Calculated properties

1. Au: optB86b-vdW elastic constant C$_{44}$ 32.58 GPa, ν (Hill average) 0.434, longitudinal acoustic velocity (polycrystalline average) 3.175 km/s, transverse elastic wave velocity in the polycrystal 1.080 km/s, Debye temperature from elastic constants 141.0 K; vs experimental value: C44 = 42 GPa (cubic, single crystal, 296.5 K), Poisson's ratio = 0.42 (hard drawn), longitudinal speed of sound = 3.24 km/s (approximate), transverse speed of sound = 1.2 km/s (polycrystal, 295 K), Debye temperature = 165 K (fcc)
2. Li2SbNbO6 (R-3): MACE-MPA-0 (machine-learned potential) elastic constant C$_{44}$ 102.4 GPa, ν (Hill average) 0.218, longitudinal acoustic velocity (polycrystalline average) 7.201 km/s, transverse elastic wave velocity in the polycrystal 4.323 km/s, Debye temperature from elastic constants 640.2 K
3. AsBrMg$_{2}$ (No. 160): PET-OMat-S+D3(BJ) (machine-learned potential) elastic constant C$_{44}$ 8.23 GPa, ν (Hill average) 0.346, longitudinal acoustic velocity (polycrystalline average) 3.741 km/s, transverse elastic wave velocity in the polycrystal 1.817 km/s, Debye temperature from elastic constants 200.4 K
4. PtZnSn2 (P-3m1): SevenNet-0 (machine-learned potential) elastic constant C$_{44}$ 13.47 GPa, ν (Hill average) 0.399, longitudinal acoustic velocity (polycrystalline average) 3.059 km/s, transverse elastic wave velocity in the polycrystal 1.254 km/s, Debye temperature from elastic constants 151.2 K